Computed values

At the PET-MAD-S 1.6 (machine-learned potential) level, a neutral Al-on-Pt antisite in PtNi3Al4 (space group I4/mmm) (32-atom cell, from the pure elements) shows a formation energy of 2.68 eV.
According to SCAN, a neutral magnesium vacancy defect (site 2 of 4) in trigonal Sn3Mg4Ge3O16 (space group #156) (26-atom host supercell, chemical potentials taken from the elemental phases) (remark: doubtful: it includes the strain energy of another functional's geometry) has a formation energy of 10.61 eV.
According to PBEsol, the (001) surface of Pd2Au4In3 (space group C2/c) (10.2 Å film) has a work function of 4.69 eV.
At the r2SCAN+D3(BJ)-ATM level, a mercury substitutional on zinc (site 1 of 2) in tetragonal Zn4Au5Hf (space group #123) (substituted fraction x = 1/16) shows a substitution energy of 0.77 eV.
According to r2SCAN+D3(BJ), a 2D form of monoclinic TeSe2 (space group #5) (layer count 5) has an ionization potential of 5.19 eV.
According to WC, hexagonal GaHf6Sb2 (space group #189) has a density of states within about 0.4 eV of the Fermi level of 0.401 states/eV per atom.
According to LMBJ, an antimony substitutional on silicon (site 3 of 6) in triclinic PtSi3P2 (space group #1) (substituted fraction x = 1/24) has a calculated widest gap near the Fermi level of 0.816 eV and a calculated gap between filled and empty levels of 0.000 eV.
At the LDA level, the trigonal NaKTeBr6(11-20) surface (space group #149) (14.7 Å thick) shows an electron affinity of 5.15 eV.
According to PBEsol, the hexagonal FeZrSb(11-20) surface (space group #186) (6.5 Å thick) has a net magnetic moment of 0.46 μB per atom.
At the r2SCAN level, a neutral Sc interstitial in MgY3Sc3Se8 (space group R-3m) (30-atom cell, from the pure elements) shows a formation energy of 0.04 eV.
According to HSE06, tetragonal GaRuV (space group #107) (remark: doubtful: it includes the strain energy of another functional's geometry) has a formation energy of -0.46 eV per atom.
At the HSE06 level, the hexagonal CoO(11-20) surface (space group #186) (8.6 Å thick) (remark: not the ground state; doubtful) shows an electron affinity of 4.61 eV.
At the WC level, a gold substitutional on ruthenium in tetragonal RuMoHf2 (space group #123) (substituted fraction x = 1/8) (remark: doubtful: it includes the strain energy of another functional's geometry) shows a substitution energy of 0.35 eV.
At the optB88-vdW level, Re substituting for W in WMo2Al (space group P42/mmc) (1 in 8) (remark: doubtful: it includes the strain energy of another functional's geometry) shows a substitution energy of -0.20 eV.
According to r2SCAN, MnFe2Ni (space group P3m1) has a lattice constant a of 2.602 Å, a lattice constant c of 8.421 Å, a density of 7.575 g/cm³, a mean distance to the nearest neighbour of 2.541 Å and a shortest distance between two atoms of 2.510 Å.
According to r2SCAN, Re substituting for Co in PtCoO2 (space group R-3m) (1 in 7) (remark: doubtful: two programs disagree under PBEsol) has a substitution energy of 2.36 eV.
According to LAK, a neutral cadmium vacancy defect (site 2 of 3) in trigonal Cd3MgSe4 (space group #156) (32 atoms/cell) (remark: doubtful: the moment doesn't fit the electron count, so bands are partly filled on this k-mesh) has a net spin moment of the cell of 1.831 μB and a largest spin moment on one atom of 0.364 μB.
According to PBEsol, orthorhombic CuSiO3 (space group #51) (remark: not the ground state) has a largest spin moment on one atom of 0.695 μB.
At the PBEsol level, orthorhombic CoRhRuMo (space group #25) shows a lattice constant a of 3.715 Å, a lattice constant b of 3.736 Å, a lattice constant c of 7.477 Å, a density of 11.49 g/cm³, a mean distance to the nearest neighbour of 2.605 Å and a mean distance from Ru to its 12 nearest neighbours of 2.656 Å.
At the r2SCAN level, tetragonal Y8Ca (space group #139) shows a volume of 34.0 Å³ per atom.
At the AM05+U+SOC level, a phosphorus substitutional on sulfur in rhombohedral TlGdS2 (space group #166) (with 25% phosphorus) (remark: doubtful) shows a net spin moment of the cell of 13.92 μB, a largest spin moment on one atom of 6.851 μB and a largest orbital moment on one atom, in size of 0.008 μB.
According to rVV10, a neutral hydrogen interstitial in tetragonal RbO8 (space group #123) (36 atoms/cell) has a density of states within about 0.4 eV of the Fermi level of 0.500 states/eV per atom.
According to r2SCAN+rVV10, monoclinic MoWSTe3 (space group #11) has an onset of strong absorption (10 per μm) of 1.450 eV, a reflectance at 589 nm of 44.32 %, a refractive index at 589 nm of 4.536, an extinction coefficient at 589 nm of 1.393, a refractive index at 193 nm of 1.469 and an extinction coefficient at 193 nm of 1.967.
At the HSE12s level, a nitrogen substitutional on selenium (site 3 of 6) in monoclinic MoWNbSe6 (space group #8) (substituted fraction x = 1/18) shows a density of states within about 0.4 eV of the Fermi level of 0.280 states/eV per atom.
According to r2SCAN+SOC, a neutral hydrogen interstitial in tetragonal Ir3Mg (space group #139) (supercell size: 32 atoms, chemical potential limit: Ir-rich) (remark: doubtful: it includes the strain energy of another functional's geometry) has a formation energy of 0.45 eV.
At the WC level, the tetragonal Ni3Co2(110) surface (space group #139) (3.4 Å thick) shows a work function of 4.52 eV.
According to r2SCAN, the (100) surface of Cu2O (space group Cmcm) (5.5 Å film) has an electron affinity of 4.31 eV. In the lab, Cu2O (cuprite, Pn-3m) shows an electron affinity of 3.2 eV.
According to rVV10, a sheet of VSn2S6 (space group R-3) (1 layer) has a density of states within about 0.2 eV of the Fermi level of 0.346 states/eV per atom.
At the PET-MAD-S 1.6+D3(BJ) (machine-learned potential) level, a neutral boron vacancy defect (next to 2 N and 2 P) in orthorhombic B5N4P (space group #44) (70-atom host supercell, chemical potentials taken from the elemental phases) (remark: doubtful: the cell isn't fully relaxed) shows a formation energy of -0.88 eV.
At the PBEsol level, a neutral native phosphorus interstitial in tetragonal GeP (supercell size: 32 atoms, chemical potential limit: P-rich) (remark: doubtful) shows a formation energy of 2.24 eV.
At the HSE06 level, the orthorhombic La5PAs4(100) surface (space group #71) (6.5 Å thick) shows a calculated band gap of 0.00 eV.
At the HSE06 level, tetragonal GaCuNiPd (space group #119) shows a density of states within about 0.4 eV of the Fermi level of 0.223 states/eV per atom.